{"formula": "AlIn4P4Sb", "sg": "Imm2, orthorhombic", "case": "external pressure of 4 GPa", "xc": "CHGNet 0.3.0 (machine-learned potential)", "volume per atom [A^3/atom]": 24.8}
{"formula": "CSe2", "sg": "P42/mnm, tetragonal", "case": "external pressure of 3 GPa", "xc": "LDA", "volume per atom [A^3/atom]": 22.5}
{"formula": "SnGe2SSe5", "sg": "Cm", "case": "+2.4% biaxial strain in the (001) plane", "xc": "r2SCAN+D3(BJ)", "volume per atom [A^3/atom]": 24.3}
{"formula": "Nb4Ti", "sg": "I4/m, tetragonal", "case": "external pressure of 1.5 GPa", "xc": "PBEsol", "volume per atom [A^3/atom]": 17.1}
{"formula": "NbPt6Zn", "sg": "Cmmm", "xc": "PBEsol", "volume per atom [A^3/atom]": 14.9}
{"formula": "Al5InNP3As2", "sg": "Pm", "xc": "r2SCAN", "volume per atom [A^3/atom]": 20.1}
{"formula": "Pt3PdSe8", "sg": "C2/m", "xc": "r2SCAN+D3(BJ)", "volume per atom [A^3/atom]": 22.4}
{"formula": "rock salt CdO", "case": "-4.5% axial strain in the [001] direction", "measured": "unstrained CdO (Fm-3m): volume 12.94 Å³/atom (diffraction)", "xc": "SCAN", "volume per atom [A^3/atom]": 13.0}